SnGeSe2 (space group R-3m) by PBEsol+SOC (remark: doubtful: the gap is so narrow that the bands may be crossed or inverted) => calculated band gap 0.12 eV
orthorhombic MoO$_{6}$W (space group No. 74), -1.5% biaxial strain in the (001) plane by HSE06@PBE => calculated band gap 1.78 eV
Rb2S (space group Pnma) by vdW-DF-C09 => calculated band gap 2.06 eV
orthorhombic HfO$_{8}$TiV$_{2}$ (space group No. 44) by r2SCAN+D3(BJ)-ATM => calculated band gap 0.00 eV
rhombohedral Al$_{4}$As$_{7}$Ga$_{3}$ (space group No. 160), R3m order with 14% unlike pairs by HSE06 => calculated band gap 1.63 eV
monoclinic AlGa$_{2}$InP$_{4}$ (space group No. 6), +1.5% biaxial strain in the (010) plane by LDA => calculated band gap 0.69 eV
CsI (space group Fm-3m), +1.5% biaxial strain in the (001) plane by LAK => calculated band gap 4.12 eV; vs expt.: unstrained CsI (phase not stated): band gap = 6.2 eV (Tl-activated, approximate)
CuPt-ordered Ga2AsSb (space group R3m), +1.5% uniaxial strain along [0001] by LAK => calculated band gap 0.00 eV; vs expt.: unstrained GaAs0.5Sb0.5 (alloy, F-43m): band gap = 0.81 eV
cubic perovskite CaO$_{3}$Sn (space group No. 221) by GLLB-SC => calculated band gap 3.52 eV; vs expt.: CaO3Sn (Pnma): band gap = 4.4 eV (powder, diffuse reflectance)
monoclinic As$_{3}$Ga$_{8}$P$_{3}$Sb$_{2}$ (space group No. 6) by PBE0@PBE (remark: doubtful: a single step from semilocal orbitals may not be sound here) => calculated band gap 1.48 eV
orthorhombic Ag$_{4}$AlO$_{6}$V (space group No. 22), +3% uniaxial strain along [010], other dimensions held by PBE => calculated band gap 0.18 eV
GaIn$_{5}$Se$_{2}$Te$_{4}$, isolated sheet by HSE06 => calculated band gap 2.37 eV
HgZnSeTe (space group R3m), -1% uniaxial strain along [11-20] by PBE => calculated band gap 0.00 eV
hexagonal CuPd$_{2}$Sn (space group No. 187) by PBEsol => calculated band gap 0.00 eV
trigonal Be$_{2}$CdHgS$_{4}$ (space group No. 156), +0.75% uniaxial strain along [0001] by PBE+rVV10L => calculated band gap 0.73 eV
cubic perovskite BaO$_{3}$Ti, -3% biaxial strain in the (001) plane by GW (G₀W₀@PBE) => calculated band gap 3.10 eV; vs expt.: unstrained BaO3Ti (Pm-3m): band gap = 3.41 eV (thermal gap from high-temperature equilibrium conductivity (above 600 C), conductivity minimum vs PO2)